Simulation summary

## TiTa8Te (space group P4/nmm)
the learned potential PET-MAD, at its own relaxed structure and not DFT's results
volume in a learned potential, at its own relaxed structure: 19.19 Å³ per atom
formation energy in a learned potential, at its own relaxed structures: -0.137 eV per atom
energy above rivals in a learned potential, at its own relaxed structures: 28 meV per atom

## UVF6 (space group Fm-3m)
the learned potential PET-OMATPES, at its own relaxed structure and not DFT's results
volume in a learned potential, at its own relaxed structure: 18.98 Å³ per atom
formation energy in a learned potential, at its own relaxed structures: -3.631 eV per atom
energy above rivals in a learned potential, at its own relaxed structures: -4 meV per atom

## K₂Fe₅O₁₀ (space group No. 146)
the learned potential PET-OMATPES, at its own relaxed structure and not DFT's results
volume in a learned potential, at its own relaxed structure: 11.58 Å³ per atom
formation energy in a learned potential, at its own relaxed structures: -1.455 eV per atom
energy above rivals in a learned potential, at its own relaxed structures: 123 meV per atom

## NaCaLaSb₂ (space group No. 36)
the learned potential PET-MAD, at its own relaxed structure and not DFT's results
volume in a learned potential, at its own relaxed structure: 31.20 Å³ per atom
formation energy in a learned potential, at its own relaxed structures: -1.108 eV per atom
energy above rivals in a learned potential, at its own relaxed structures: 81 meV per atom

## CsFeOs2O8 (space group P-3m1)
the learned potential PET-OMATPES, at its own relaxed structure and not DFT's results
volume in a learned potential, at its own relaxed structure: 19.22 Å³ per atom
formation energy in a learned potential, at its own relaxed structures: -1.160 eV per atom
energy above rivals in a learned potential, at its own relaxed structures: 138 meV per atom

## Fe₂O₃ (ferric oxide) (space group No. 5)
the learned potential PET-OMATPES, at its own relaxed structure and not DFT's results
volume in a learned potential, at its own relaxed structure: 10.97 Å³ per atom
formation energy in a learned potential, at its own relaxed structures: -1.484 eV per atom
energy above rivals in a learned potential, at its own relaxed structures: 31 meV per atom
experiment: Fe2O3 (R-3c): volume = 10.04 Å³/atom (diffraction); Fe2O3 (α, R-3c): formation enthalpy = -1.7042 eV/atom (298 K)

## PNS (space group No. 29)
the learned potential PET-MAD, at its own relaxed structure and not DFT's results
volume in a learned potential, at its own relaxed structure: 16.33 Å³ per atom
formation energy in a learned potential, at its own relaxed structures: -0.225 eV per atom
energy above rivals in a learned potential, at its own relaxed structures: 93 meV per atom

## SmCd₄In (space group No. 216)
the learned potential PET-OMat, at its own relaxed structure and not DFT's results
volume in a learned potential, at its own relaxed structure: 25.45 Å³ per atom
formation energy in a learned potential, at its own relaxed structures: -0.103 eV per atom
energy above rivals in a learned potential, at its own relaxed structures: 166 meV per atom

## Ni₈Ru₆Be₁₅ (space group No. 225)
the learned potential PET-OMATPES, at its own relaxed structure and not DFT's results
volume in a learned potential, at its own relaxed structure: 9.38 Å³ per atom
formation energy in a learned potential, at its own relaxed structures: -0.328 eV per atom
energy above rivals in a learned potential, at its own relaxed structures: 102 meV per atom

## KNaMgSi₂O₆ (space group No. 42)
the learned potential PET-MAD, at its own relaxed structure and not DFT's results
volume in a learned potential, at its own relaxed structure: 18.31 Å³ per atom
formation energy in a learned potential, at its own relaxed structures: -2.779 eV per atom
energy above rivals in a learned potential, at its own relaxed structures: 31 meV per atom

## K₂Cu₅S₅ (space group No. 156)
the learned potential PET-MAD, at its own relaxed structure and not DFT's results
volume in a learned potential, at its own relaxed structure: 18.91 Å³ per atom
formation energy in a learned potential, at its own relaxed structures: -0.555 eV per atom
energy above rivals in a learned potential, at its own relaxed structures: 80 meV per atom

## LiZrTiRe (space group No. 216)
the learned potential PET-MAD, at its own relaxed structure and not DFT's results
volume in a learned potential, at its own relaxed structure: 16.41 Å³ per atom
formation energy in a learned potential, at its own relaxed structures: -0.157 eV per atom
energy above rivals in a learned potential, at its own relaxed structures: 111 meV per atom

## Ba₅Co₂O₆I₂ (space group No. 6)
the learned potential PET-OMATPES, at its own relaxed structure and not DFT's results
volume in a learned potential, at its own relaxed structure: 27.91 Å³ per atom
formation energy in a learned potential, at its own relaxed structures: -2.176 eV per atom
energy above rivals in a learned potential, at its own relaxed structures: 144 meV per atom

## LiCu₃Se₃ (space group No. 59)
the learned potential PET-MAD, at its own relaxed structure and not DFT's results
volume in a learned potential, at its own relaxed structure: 19.86 Å³ per atom
formation energy in a learned potential, at its own relaxed structures: -0.418 eV per atom
energy above rivals in a learned potential, at its own relaxed structures: 45 meV per atom

## Cs₃KFeSe₃ (space group No. 159)
the learned potential PET-OMATPES, at its own relaxed structure and not DFT's results
volume in a learned potential, at its own relaxed structure: 40.30 Å³ per atom
formation energy in a learned potential, at its own relaxed structures: -1.128 eV per atom
energy above rivals in a learned potential, at its own relaxed structures: 26 meV per atom

## Ag₄P₂O₇ (space group No. 5)
the learned potential PET-MAD, at its own relaxed structure and not DFT's results
volume in a learned potential, at its own relaxed structure: 13.81 Å³ per atom
formation energy in a learned potential, at its own relaxed structures: -1.400 eV per atom
energy above rivals in a learned potential, at its own relaxed structures: 10 meV per atom
experiment: Ag4P2O7 (phase not stated): formation enthalpy = -453 kcal/mol (298 K)

## CsKTa₂S₆ (space group No. 8)
the learned potential PET-MAD, at its own relaxed structure and not DFT's results
volume in a learned potential, at its own relaxed structure: 29.08 Å³ per atom
formation energy in a learned potential, at its own relaxed structures: -1.337 eV per atom
energy above rivals in a learned potential, at its own relaxed structures: 8 meV per atom

## SrLa₂O₄ (space group No. 36)
the learned potential PET-MAD, at its own relaxed structure and not DFT's results
volume in a learned potential, at its own relaxed structure: 17.01 Å³ per atom
formation energy in a learned potential, at its own relaxed structures: -3.439 eV per atom
energy above rivals in a learned potential, at its own relaxed structures: 52 meV per atom

## Ca₂Pt₅B (space group No. 166)
the learned potential PET-MAD, at its own relaxed structure and not DFT's results
volume in a learned potential, at its own relaxed structure: 16.82 Å³ per atom
formation energy in a learned potential, at its own relaxed structures: -0.853 eV per atom
energy above rivals in a learned potential, at its own relaxed structures: 45 meV per atom

## NiPtRh2O6 (space group R3)
the learned potential PET-OMATPES, at its own relaxed structure and not DFT's results
volume in a learned potential, at its own relaxed structure: 10.52 Å³ per atom
formation energy in a learned potential, at its own relaxed structures: -0.836 eV per atom
energy above rivals in a learned potential, at its own relaxed structures: 84 meV per atom

## GdW₂BeB₅ (space group No. 194)
the learned potential PET-OMATPES, at its own relaxed structure and not DFT's results
volume in a learned potential, at its own relaxed structure: 9.90 Å³ per atom
formation energy in a learned potential, at its own relaxed structures: -0.363 eV per atom
energy above rivals in a learned potential, at its own relaxed structures: 174 meV per atom

## La5Os2N9 (space group I4/mmm)
the learned potential PET-MAD, at its own relaxed structure and not DFT's results
volume in a learned potential, at its own relaxed structure: 14.32 Å³ per atom
formation energy in a learned potential, at its own relaxed structures: -0.945 eV per atom
energy above rivals in a learned potential, at its own relaxed structures: 57 meV per atom

## Zr₂Ti₂Ni₄Be₂Si₅ (space group No. 139)
the learned potential PET-OMATPES, at its own relaxed structure and not DFT's results
volume in a learned potential, at its own relaxed structure: 13.06 Å³ per atom
formation energy in a learned potential, at its own relaxed structures: -0.733 eV per atom
energy above rivals in a learned potential, at its own relaxed structures: 58 meV per atom

## CaFeO₂Br (space group No. 99)
the learned potential PET-OMATPES, at its own relaxed structure and not DFT's results
volume in a learned potential, at its own relaxed structure: 17.27 Å³ per atom
formation energy in a learned potential, at its own relaxed structures: -2.043 eV per atom
energy above rivals in a learned potential, at its own relaxed structures: 127 meV per atom

## Li5Ca5Rh6B2 (space group P-6m2)
the learned potential PET-MAD, at its own relaxed structure and not DFT's results
volume in a learned potential, at its own relaxed structure: 18.72 Å³ per atom
formation energy in a learned potential, at its own relaxed structures: -0.361 eV per atom
energy above rivals in a learned potential, at its own relaxed structures: 23 meV per atom

## CePt₄Be₄ (space group No. 137)
the learned potential PET-OMATPES, at its own relaxed structure and not DFT's results
volume in a learned potential, at its own relaxed structure: 14.05 Å³ per atom
formation energy in a learned potential, at its own relaxed structures: -0.866 eV per atom
energy above rivals in a learned potential, at its own relaxed structures: 44 meV per atom

## Ba₂CuBeO₄ (space group No. 4)
the learned potential PET-MAD, at its own relaxed structure and not DFT's results
volume in a learned potential, at its own relaxed structure: 16.02 Å³ per atom
formation energy in a learned potential, at its own relaxed structures: -2.306 eV per atom
energy above rivals in a learned potential, at its own relaxed structures: 94 meV per atom

## CuMgO₂ (space group No. 12)
the learned potential PET-MAD, at its own relaxed structure and not DFT's results
volume in a learned potential, at its own relaxed structure: 9.76 Å³ per atom
formation energy in a learned potential, at its own relaxed structures: -1.737 eV per atom
energy above rivals in a learned potential, at its own relaxed structures: 115 meV per atom

## BeCoSiO₄ (space group No. 82)
the learned potential PET-OMATPES, at its own relaxed structure and not DFT's results
volume in a learned potential, at its own relaxed structure: 10.22 Å³ per atom
formation energy in a learned potential, at its own relaxed structures: -2.421 eV per atom
energy above rivals in a learned potential, at its own relaxed structures: 60 meV per atom

## PbU2O4F4 (space group C2/m)
the learned potential PET-OMATPES, at its own relaxed structure and not DFT's results
volume in a learned potential, at its own relaxed structure: 15.82 Å³ per atom
formation energy in a learned potential, at its own relaxed structures: -3.347 eV per atom
energy above rivals in a learned potential, at its own relaxed structures: 17 meV per atom

## RbNi₂Sb₂ (space group No. 139)
the learned potential PET-OMATPES, at its own relaxed structure and not DFT's results
volume in a learned potential, at its own relaxed structure: 24.15 Å³ per atom
formation energy in a learned potential, at its own relaxed structures: -0.265 eV per atom
energy above rivals in a learned potential, at its own relaxed structures: 84 meV per atom

## LiNiZnSi (space group F-43m)
the learned potential PET-OMATPES, at its own relaxed structure and not DFT's results
volume in a learned potential, at its own relaxed structure: 11.55 Å³ per atom
formation energy in a learned potential, at its own relaxed structures: -0.328 eV per atom
energy above rivals in a learned potential, at its own relaxed structures: 50 meV per atom